Computed values

Formula & Space group & System & observed & Theory & Remark & Result \\
\hline
BeCd$_4$MgSe$_2$Te$_4$ & C2 & - & - & DFT-r2SCAN & - & energy of formation -0.69 eV/atom \\
NiAs-type CuSn & - & - & volume 19.33 Å³/atom (diffraction) & HSE03 & - & volume 19.0 Å³/atom \\
Li$_2$Na$_2$SSe & P4mm & - & - & GW (G0W0 from r²SCAN) & - & theoretical band gap 4.71 eV \\
I$_6$K$_3$Y & R-3 & - & - & PET-OMat-S (machine-learned potential) & - & volume 49.7 Å³/atom \\
GaLiO$_4$Zn$_2$ & I-42m & - & - & HSE06+BSE & - & refractive index at 589 nm with excitons 1.986 \\
BiLiO$_6$Ti$_2$ & P4mm & - & - & DFT-PBEsol & without LO-TO splitting & top optical phonon 793 cm-1 \\
NbCd2Ag & P4/mmm & - & - & DFT (LDA) & - & density of states within about 0.2 eV of the Fermi level 0.518 states/eV per atom; mean Fermi velocity 5.724 10⁵ m/s \\
MnNi$_2$O$_6$ & P-31m & - & - & DFT-HSE06 & - & net moment 0.33 μB/atom \\
InAlSb2 & Pmmn & - & - & DFT-HSE06 & doubtful: it relaxed to a cell whose proportions differ from the given one's by over 8% & energy of formation 0.02 eV/atom \\
Ni$_2$P$_2$Ta & P-3m1 & - & - & MACE-MPA-0 (machine-learned potential) & - & lowest optical phonon at the zone centre (negative if imaginary) 114.7 cm⁻¹ \\
Mo$_5$Y & P4/mmm & - & - & DFT-HSE06 & - & volume 17.2 Å³/atom \\
HfTiNbGe & P4mm & on the lattice of HfTiNbSn & - & DFT-PBEsol & - & lowest optical phonon at the zone centre (negative if imaginary) 109.6 cm⁻¹ \\
AlGa$_2$Na$_3$O$_6$ & C2/m & - & - & DFT-r2SCAN & - & lowest optical phonon at the zone centre (negative if imaginary) 170.6 cm⁻¹; mean electronic relative permittivity 3.127; long-wavelength refractive index (mean over directions) 1.768 \\
AuIn$_2$Ti & P4/mmm & - & - & SevenNet-0 (machine-learned potential) & - & volume 19.9 Å³/atom \\
AgCuF$_6$ & P312 & +3.6% shear, axes [11-20] and [1-100] & - & DFT-r2SCAN & - & largest spin moment on one atom 1.058 μB; energy relative to the unstrained cell 1.376 meV/atom; shear stress 1.026 GPa \\
C$_4$VW$_3$ & Cmm2 & - & - & DFT-r2SCAN & - & energy of formation -0.22 eV/atom \\
InSb3Se3Te3 & Pm & - & - & DFT (LDA) & - & lowest optical phonon at the zone centre (negative if imaginary) 46.43 cm⁻¹ \\
BaSi$_8$Sr$_3$ & R32 & - & - & DFT-r2SCAN & - & shear modulus (Hill average) 36.93 GPa; Young's modulus (Hill average) 92.27 GPa; highest zone-centre vibration of the computed cell 399.6 cm⁻¹; energy of mixing from BaSi2 and SrSi2 in the P4332 structure 2.573 meV/atom; Poisson's ratio (Hill average) 0.249; longitudinal speed of sound in a polycrystal 5.525 km/s \\
HfO$_4$Sn & C2/m & - & - & HSE06+BSE & - & refractive index at 589 nm with excitons 2.038 \\
AlN$_2$VZr$_2$ & Imm2 & lattice parameters set to Ti$_2$VAlN$_2$ values & - & PBEsol+DMFT & - & largest lasting moment of a d shell in the paramagnet 0.317 μB; largest instantaneous moment of a d shell 1.836 μB; mass enhancement of the quasiparticles 1.196 \\
Al$_3$Mo & P4/mmm & - & - & DFT-HSE06 & doubtful & density of states within about 0.2 eV of the Fermi level 0.337 states/eV per atom; mean Fermi velocity 6.576 10⁵ m/s \\
Er3As2S & P-3m1 & on the lattice of Sc3As2S & - & DFT-r2SCAN & doubtful: the cell isn't fully relaxed & density of states within about 0.2 eV of the Fermi level 1.047 states/eV per atom; spin polarisation near the Fermi level -84.36 %; largest spin moment on one atom 2.954 μB \\
silver aluminate & P6$_3$/mmc & +1.12% shear, axes [11-20] and [0001] & unstrained AgAlO2 (Pna21): band gap 2.8 eV (powder) & DFT (LDA) & - & theoretical band gap 1.49 eV \\
InGa3Al2As6 & Pmm2 & on the lattice of InGa3Al2P6 & - & DFT-HSE06 & - & theoretical smallest direct gap 1.648 eV \\